Simulation summary

formula  space group  case  method  remark  result  measured
Pd2CoNiSb8  P-1  +0.75% biaxial strain in the (001) plane  DFT (r2SCAN)  -  maximum first-shell bond length around antimony 2.857 angstrom; ε⊥ (normal to the (001) plane) -0.490 %  -
Ba2InGaO5  Cm  +1% biaxial strain in the (001) plane  DFT-PBEsol  doubtful  mh* (harmonic average over directions) 4.300 m_e  -
C20H18  C2  at 1.5 GPa  HSE06+D3(BJ)  -  calculated smallest direct gap 4.047 eV  -
HfO2  Pbcn  -0.75% uniaxial strain along [001]  hybrid DFT (HSE06)  -  average volume per atom 12.0 Å3/atom  unstrained HfO2 (P21/c): volume = 11.53 Å³/atom (diffraction)
HfZr3Ni2Ge2Si2  Cm, No. 8  under biaxial strain of -4.5% in the (010) plane, other dimensions fixed  DFT-PBEsol  -  DOS within ~0.2 eV of EF 0.502 states/eV per atom; strain-induced change in total energy 84.49 meV per atom; ⟨σ∥⟩ (tension positive) -20.96 GPa  -
Co4PtPd2Ni3  P4mm  at 5 GPa  DFT (r2SCAN)  -  average volume per atom 11.9 Å3/atom  -
Hf5Ga2B3  R-3m, No. 166  -  DFT (r2SCAN)  -  density ρ 10.56 g/cc; average nearest-neighbor distance 2.468 angstrom; a-axis lattice constant 3.366 angstrom; unit-cell edge length c 51.17 angstrom; average of the 6 shortest interatomic distances from the B site 2.363 angstrom  -
Ba2SrAl2SnO9  P-3m1, No. 164  +0.75% isotropic strain within the (0001) plane  PET-OMat-S (machine-learned potential)  -  average volume per atom 13.0 Å3/atom  -
Rb2K2MgP2  R-3m, No. 166  -  hybrid DFT (HSE06)  -  calculated band-gap energy 1.06 eV  -
Al6N5As  R3, No. 146  -1% isotropic strain within the (0001) plane  rSCAN  -  mh* (harmonic average over directions) 0.874 m_e  -
KO3I  P2_1/m, No. 11  -  DFT-PBEsol  -  average volume per atom 18.9 Å3/atom  KO3I (P1): volume = 17.76 Å³/atom (diffraction)
gallium orthoniobate  C2/m, No. 12  under uniaxial strain of +1.5% in the [100] direction, other dimensions fixed  DFT (r2SCAN)  doubtful  mh* (harmonic average over directions) 2.413 m_e  -
CdHgSSe  P3m1, No. 156  -0.8% isotropic strain within the (0001) plane  DFT (r2SCAN)  -  average volume per atom 27.3 Å3/atom  -
SnC2N2Se2  P-1, No. 2  at a pressure of 3 GPa  r2SCAN+rVV10  -  calculated smallest direct gap 2.266 eV  -
B1 yttrium(III) nitride  -  -  DFT (r2SCAN)  -  calculated smallest direct gap 1.004 eV  smallest direct gap = 1.45 eV (powder, optical absorption edge)
TiSnPtTe6  Cm, No. 8  -  TPSS  -  calculated band-gap energy 0.00 eV  -
Fe7Si  I4/mmm, No. 139  -  HSE03  -  DOS within ~0.2 eV of EF 0.327 states/eV per atom; spin polarization ratio near the Fermi energy -26.03 %; largest on-site spin moment 2.856 μB  -
Cd3Hg2ZnSe6  P3m1, No. 156  -  DFT (LDA)  -  heat of formation -0.41 eV atom⁻¹  -
Ti2VS3Se3  Cm  on the lattice of Mo2VS3Se3  PBEsol+DMFT  -  largest local d moment surviving at long times in the paramagnet 0.595 μB; largest unscreened (instantaneous) d-shell local moment 1.834 μB; mass enhancement factor 1.418  -
C4Se6  P2_1/c, No. 14  -  r2SCAN+D3(BJ)  -  average volume per atom 22.2 Å3/atom  -
K2Na2PoTe  P4/nmm, No. 129  -  DFT-PBEsol  -  heat of formation -0.91 eV atom⁻¹  -
HfVPt2Se8  P2/m, No. 10  spins antiparallel between neighbouring (100) planes  r2SCAN+D3(BJ)  -  density ρ 7.835 g/cc; average nearest-neighbor distance 2.538 angstrom  -
β-tellurium(IV) oxide  Pbca, No. 61  -  r2SCAN+D3(BJ)  -  calculated smallest direct gap 2.565 eV  optical gap = 3.7 eV (optical absorption)
CoNi2  C2/m  -3% uniaxial strain along [010]  DFT-PBEsol  -  maximum first-shell bond length around nickel 2.505 angstrom; mean ε_trans 1.165 %  -